DFT results

We ran r²SCAN on Hg4Se3Te (R3m) and found that its average volume per atom is 31.0 A^3/atom. We ran PET-MAD-S 1.6 (machine-learned potential) on PtHfSi (F-43m) (under uniaxial strain of -1% in the [001] direction) and found that its average volume per atom is 18.5 A^3/atom. When unstrained PtHfSi (Pnma) is measured, the volume is 15.91 Å³/atom (diffraction). When Sc3CdC (Pm-3m) is calculated with r²SCAN, the average volume per atom is 18.9 A^3/atom. When SnGeSi6 (Pm) is calculated with GFN1-xTB (tight binding), the average volume per atom is 23.2 A^3/atom. We ran r²SCAN on InBiNa2Te4 (P2/m) and found that its average volume per atom is 31.7 A^3/atom. We ran HISS+SOC on BaHBrCl (Pm) and found that its average volume per atom is 26.9 A^3/atom. When Ag2HgCl2Br2 (C2) is calculated with PET-OMAD-S+D3(BJ) (machine-learned potential), the average volume per atom is 26.2 A^3/atom. We ran PBEsol+D3(BJ) on Ga2NAs (P3m1) and found that its average volume per atom is 16.5 A^3/atom. We ran r2SCAN+D3(BJ)-ATM on Mg2Y2Cu2As3P (Cm) and found that its average volume per atom is 19.8 A^3/atom. When GaPd5Se (P4/mmm) is calculated with PET-MAD-S 1.6 (machine-learned potential), the average volume per atom is 15.9 A^3/atom. We ran r²SCAN on sphalerite-type CdSe (ε_biax = -3% in the (111) plane) and found that its average volume per atom is 27.9 A^3/atom. Experimentally, unstrained CdSe (P63mc) has a volume of 28.05 Å³/atom (diffraction). When OF2 (I41/amd) is calculated with r2SCAN+D3(BJ) (remark: doubtful: two programs disagree under rVV10), the average volume per atom is 16.5 A^3/atom. We ran r2SCAN+rVV10+SOC on HfPt4Se9Te (P3m1) (+1.6% biaxial strain in the (0001) plane) and found that its average volume per atom is 22.6 A^3/atom. When AuIr5 (P4/mmm) is calculated with LDA, the average volume per atom is 14.4 A^3/atom. When CuCsSe (Cmcm) is calculated with optPBE-vdW, the average volume per atom is 37.4 A^3/atom. We ran HSE06+D3(BJ) on Zr2SSeTe2 (P3m1) and found that its average volume per atom is 25.3 A^3/atom. When GaAlIn2N3P (Cm) is calculated with HSE06, the average volume per atom is 15.2 A^3/atom. When NiPdIn4 (P4/mmm) is calculated with rMS-RPBEl, the average volume per atom is 20.8 A^3/atom. When Zr3S3Se2Te (Cm) (-1.5% biaxial strain in the (001) plane) is calculated with r2SCAN+D3(BJ), the average volume per atom is 24.9 A^3/atom. When BaO4Br2 (Ccce) is calculated with GGA-PBEsol, the average volume per atom is 18.9 A^3/atom. When CuAl2-type Ta2Ni (I4/mcm) is calculated with MACE-MPA-0 (machine-learned potential), the average volume per atom is 15.7 A^3/atom. In the lab, Ta2Ni (I4/mcm) shows a volume of 15.55 Å³/atom (diffraction). We ran r2SCAN+rVV10 on Ca3Mn2O5 (Immm) and found that its average volume per atom is 12.2 A^3/atom. When SrLi2Se2 (P-3m1) is calculated with WC, the average volume per atom is 22.9 A^3/atom. When Y3ZrO (Pm-3m) is calculated with LAK, the average volume per atom is 23.9 A^3/atom. We ran r²SCAN on CaBaAs2 (P-6m2) (under uniaxial strain of +1% in the [1-100] direction) and found that its average volume per atom is 31.7 A^3/atom. We ran r2SCAN-L on ZrCuSe2 (P-3m1) and found that its average volume per atom is 19.4 A^3/atom. When ScYO4 (Cm) is calculated with r2SCAN+D3(BJ)-ATM, the average volume per atom is 11.6 A^3/atom. We ran r²SCAN on Be2CdZn2S5 (R3m) and found that its average volume per atom is 18.5 A^3/atom. We ran HISS on ZnMgCa2Cs4As4 (I-42m) and found that its average volume per atom is 33.1 A^3/atom. When CdPb2S3 (Immm) is calculated with GGA-PBEsol (remark: doubtful: it relaxed to a cell whose proportions differ from the given one's by over 8%), the average volume per atom is 23.7 A^3/atom. When NbHfSi2C4 (P3m1) (ε_biax = -2.25% in the (0001) plane) is calculated with MACE-MPA-0 (machine-learned potential), the average volume per atom is 12.6 A^3/atom. We ran Stillinger-Weber (force field) on Hg5S4Te (P3m1) and found that its average volume per atom is 26.6 A^3/atom.